CuMnSb [I-4m2] by WC -> density of states within about 0.4 eV of the Fermi energy 0.378 states/eV per atom, maximum site-projected spin moment 3.952 Bohr magnetons; vs experiment: CuMnSb (cubic half-Heusler, F-43m): ordered moment 3.9 μB (for Mn)
GaInNi8La2 [P-6m2] by r2SCAN (remark: doubtful: the average over energy may be far from the value at the Fermi level itself, and can even change the other way) -> density of states within about 0.4 eV of the Fermi energy 0.695 states/eV per atom
MoV3S8 [C2/m] by PBEsol -> density of states within about 0.4 eV of the Fermi energy 0.749 states/eV per atom
TiW2MoS8 [P3m1], +3% uniaxial strain along [11-20] by LDA -> density of states within about 0.4 eV of the Fermi energy 0.142 states/eV per atom
Bi2SnNiO8 [C2/m] by rSCAN (remark: doubtful: a missing or small moment may come from starting with too little spin, or none) -> density of states within about 0.4 eV of the Fermi energy 0.394 states/eV per atom
perovskite VSrO3, AFM stacking of FM (110) layers by PBEsol -> density of states within about 0.4 eV of the Fermi energy 0.328 states/eV per atom, energy difference E − EFM (reference initialized as FM) -12.43 meV per V atom
Ni3Pt2PdSi6 [P4mm] by WC -> density of states within about 0.4 eV of the Fermi energy 0.269 states/eV per atom
AlNi2Co2Si7 [Fmm2] by PBEsol -> density of states within about 0.4 eV of the Fermi energy 0.266 states/eV per atom
NiCoFe2 [Pmm2] by PBE -> density of states within about 0.4 eV of the Fermi energy 1.105 states/eV per atom, spin polarisation of the electronic states near the Fermi level -22.67 %, maximum site-projected spin moment 2.500 Bohr magnetons
NbTa2N3 [Imm2], ε = -2.25% along [010], all other strain components zero by PBEsol -> density of states within about 0.4 eV of the Fermi energy 0.094 states/eV per atom, elastic strain energy 15.17 meV atom⁻¹, uniaxial stress (+ tensile, − compressive) -20.34 GPa
Ni2PtFe [Pmm2] by PBEsol -> density of states within about 0.4 eV of the Fermi energy 0.942 states/eV per atom, spin polarisation of the electronic states near the Fermi level -52.99 %, maximum site-projected spin moment 3.030 Bohr magnetons
ReWS2Se2 [Pm] by PBE -> density of states within about 0.4 eV of the Fermi energy 0.178 states/eV per atom
V5Ge3 [I4/mcm] by PBE -> density of states within about 0.4 eV of the Fermi energy 0.814 states/eV per atom
B2 PtHf [Pm-3m] by PW91 -> density of states within about 0.4 eV of the Fermi energy 0.846 states/eV per atom
CuPb2Tl2O6 [I4/mmm], under 5 GPa pressure by r2SCAN -> density of states within about 0.4 eV of the Fermi energy 0.104 states/eV per atom
TiW2HfO8 [Cmm2], +1.5% (001) biaxial strain by r2SCAN -> density of states within about 0.4 eV of the Fermi energy 0.348 states/eV per atom